PuOs2Si2 in I4/mmm / LDA / volume: 16.1 Å³/atom
Bi2 Se2 Te1 in C2/m, monoclinic / PET-OMat-S+D3(BJ) (machine-learned potential) / volume: 30.1 Å³/atom; vs experimental value: Bi2 Se2 Te1 (R-3m): volume 29.43 Å³/atom (diffraction)
Al4 Si1 in I4/m, tetragonal / PET-MAD-S 1.6 (machine-learned potential) / volume: 15.5 Å³/atom
Ba2 S3 Sr1 in Immm, orthorhombic / HSE / volume: 31.1 Å³/atom
M-type LuTaO4 in C2/c, monoclinic / HSE / volume: 12.0 Å³/atom; vs experimental value: LuTaO4 (P2/c): volume 11.92 Å³/atom (diffraction)
Co1 Ni1 Ta4 in Cmme, orthorhombic / EAM (force field) / volume: 15.6 Å³/atom
Ag1 Cl3 F3 Te1 in Fmm2, orthorhombic / r²SCAN / volume: 25.4 Å³/atom
Ca1 N6 in Fddd, orthorhombic / WC / volume: 13.2 Å³/atom
Al1 In1 Se3 in Cc, monoclinic / PET-OMat-S (machine-learned potential) / volume: 28.5 Å³/atom
A15 Ti3Ir in Pm-3n, cubic / PET-OMat-S (machine-learned potential) / volume: 15.8 Å³/atom; vs experimental value: volume 15.71 Å³/atom (diffraction)
Bi1 In2 S4 in Imma, orthorhombic / SevenNet-0 (machine-learned potential) / volume: 26.7 Å³/atom
Ni3S2 in R32 / r²SCAN / volume: 13.1 Å³/atom; vs experimental value: volume 13.60 Å³/atom (diffraction)
Lu1 Sc1 Se4 Tl2 in P2/m, monoclinic / GGA-PBEsol / volume: 25.9 Å³/atom
Pb6STeSe4 in Cm / r²SCAN / volume: 29.8 Å³/atom
Na1 O4 Re1 in I4_1/a, tetragonal / AM05 / volume: 14.7 Å³/atom
Al2 Fe2 Hf2 Ir1 Rh1 in P-4m2, tetragonal / GGA-PBEsol / volume: 14.2 Å³/atom
TlSe-type In0.5Ga0.5Te / MS1 / volume: 30.3 Å³/atom
ordered Cd0.2Zn0.8S0.8Se0.2 in I-4m2, tetragonal / r2SCAN+D4 / volume: 21.0 Å³/atom
ordered CdSe0.375S0.125Te0.5 in Pm, monoclinic / GGA-PBEsol / volume: 30.7 Å³/atom
O3 Pb1 Zr1 in Amm2, orthorhombic / HSE / volume: 14.6 Å³/atom; vs experimental value: volume 14.36 Å³/atom (diffraction)
ordered Ga0.6Al0.4P0.8Sb0.2 in Imm2, orthorhombic / PET-MAD-S 1.6 (machine-learned potential) / volume: 21.9 Å³/atom
Bi3 O4 Se2 Y1 in Amm2, orthorhombic / HSE / volume: 18.2 Å³/atom
I3 Li2 Tl1 in P-4m2, tetragonal / mBEEF / volume: 35.4 Å³/atom
SrZnSn2 in P21/m / PET-OMat-S (machine-learned potential) / volume: 28.1 Å³/atom
MgH2OCl2 in Pnma / MACE-MPA-0+D3(BJ) (machine-learned potential) / volume: 15.3 Å³/atom
Ge1 O6 V2 in C2/m, monoclinic / GGA-PBEsol / volume: 10.1 Å³/atom
MnFe2Ni2 in C2/m / GGA-PBEsol (remark: doubtful) / volume: 10.3 Å³/atom
Po1 Y1 in Fm-3m, cubic / r2SCAN-L / volume: 31.7 Å³/atom; vs experimental value: volume 30.53 Å³/atom (diffraction)
Li3 O4 U1 in I4/mmm, tetragonal / GGA-PBEsol / volume: 10.3 Å³/atom
NbW4S5Se5 in Cm / r2SCAN+D3(BJ) / volume: 19.4 Å³/atom
Hf3 Se8 Sn1 in P2/m, monoclinic / PET-MAD-S 1.6+D3(BJ) (machine-learned potential) / volume: 25.5 Å³/atom
Cl6 Cu2 Te1 in R-3, rhombohedral / SevenNet-0+D3(BJ) (machine-learned potential) / volume: 23.8 Å³/atom